Calculated properties

NaAsF4 (R-3m) was studied in DFT (PBE), where its directional harmonic mean hole mass ⟨1/m_h*⟩⁻¹ equals 3.617 m0, its arithmetic mean of the Voigt and Reuss shear moduli equals 18.12 GPa, its VRH-averaged elastic modulus E equals 49.20 GPa, its C11 equals 93.56 GPa and its C12 equals 65.22 GPa.

VNbO4 (I-4m2, tetragonal) was studied in SevenNet-0 (machine-learned potential), where its relative total energy (Pc phase taken as zero) equals 17.49 meV per atom.

Within DFT (PBE), ordered HgSe0.5Te0.5 (P3m1, trigonal) (remark: without LO-TO splitting) is found to have a highest phonon wavenumber at q = 0 (without LO–TO splitting) of 148 cm⁻¹.

ZnGa2O4 spinel (+3% uniaxial strain along [111]) was studied in GFN1-xTB (tight binding), where its volume equals 12 Å^3/atom.

Within PET-OMat-S+D3(BJ) (machine-learned potential), AsI3 (P-31m, trigonal) is found to have a volume of 37 Å^3/atom. In experiments on AsI3 (R-3), the volume is 40.19 Å³/atom (diffraction).

BaZnF4 (Cmc2_1, orthorhombic) (+1% uniaxial strain along [100]) was studied in r2SCAN meta-GGA, where its low-frequency dielectric constant equals 12.

Within DFT (PBE), Hf2ZrTiO8 (Pmm2, orthorhombic) (at 15 GPa) is found to have a volume of 10 Å^3/atom.

C14 Be2Fe (P6_3/mmc, hexagonal) was studied in PW91, where its net magnetic moment μ equals 0.6 Bohr magnetons per atom. In the lab, it shows a saturation moment per atom of 0.65 μB (magnetization).

Within vdW-DF-C09, ordered SnS0.25Se0.75 (Pm, monoclinic) (remark: doubtful) is found to have a directional harmonic mean hole mass ⟨1/m_h*⟩⁻¹ of 0.240 m0.

Within DFT-LDA, HfSiO4 (F-43m, cubic) is found to have a volume of 23 Å^3/atom. When HfSiO4 (I41/amd) is measured, the volume is 10.73 Å³/atom (diffraction).

Within DFT-LDA, GaAl2As3 (P3m1, trigonal) is found to have a calculated bandgap energy of 1.1 eV.

Ta2O5 (Pmmn, orthorhombic) (+0.75% biaxial strain in the (100) plane) was studied in DFT (PBE), where its distance from oxygen to the furthest atom in its first coordination sphere equals 2.241 Å and its strain perpendicular to the (100) plane equals -0.574 %.

AuInTe2 (P3m1, trigonal) was studied in PET-MAD-S 1.6 (machine-learned potential), where its volume equals 34 Å^3/atom.

BaPbHf2O6 (P4/mmm, tetragonal) was studied in DFT (PBE) (remark: without LO-TO splitting), where its highest phonon wavenumber at q = 0 (without LO–TO splitting) equals 730 cm⁻¹.

Within DFT-LDA, W2GeSi3 (Pm) (+3% uniaxial strain along [001], other dimensions held) is found to have a near-Fermi-level density of states (DOS, window half-width ≈ 0.4 eV) of 0.176 states/eV per atom.

Within HSE06 hybrid DFT, Ba2ZrSnO6 (Fm-3m) is found to have a calculated minimum vertical band gap of 5.878 eV. In the lab, BaZr0.5Sn0.5O3 (alloy, Pm-3m) shows a band gap of 4.2 eV (UV-vis diffuse reflectance at room temperature).

Within HSE06 hybrid DFT, a 2D sheet of InI (-0.5% uniaxial strain in its plane, at right angles to a shortest lattice vector) is found to have an ionization potential (IP) of 5.3 eV.

calcite-type InBO3 was studied in PET-OMat-S (machine-learned potential), where its arithmetic mean of the Voigt and Reuss shear moduli equals 69.94 GPa, its VRH-averaged elastic modulus E equals 181.4 GPa, its C11 equals 298.7 GPa, its C12 equals 121.9 GPa, its C13 equals 95.48 GPa and its C33 equals 175.7 GPa.

Within SCAN, RhPd (P4/mmm) is found to have a near-Fermi-level density of states (DOS, window half-width ≈ 0.2 eV) of 1.592 states/eV per atom and an avg. Fermi velocity v_F of 3.885 10⁵ m/s.

Within Stillinger-Weber (force field), CdZn3SeTe3 (P3m1, trigonal) (at 4.5 GPa) is found to have a lowest zone-centre optic mode frequency (negative when imaginary) of 43.51 cm⁻¹.

Within HSE06 hybrid DFT, BeCdNBr (P3m1, trigonal) (at 5 GPa) is found to have a calculated minimum vertical band gap of 1.718 eV.

Within optB88-vdW, AlBNAs (P3m1) (remark: doubtful: it includes the strain energy of another functional's geometry) is found to have an enthalpy of formation of -0.3 eV/atom.

HgBi2TiO6 (P4mm, tetragonal) (at 2 GPa) was studied in PET-OMat-S+D3(BJ) (machine-learned potential), where its volume equals 15 Å^3/atom.

HfTi2VSi4 (Pmm2, orthorhombic) (at 4 GPa) was studied in WC, where its near-Fermi-level density of states (DOS, window half-width ≈ 0.2 eV) equals 0.545 states/eV per atom.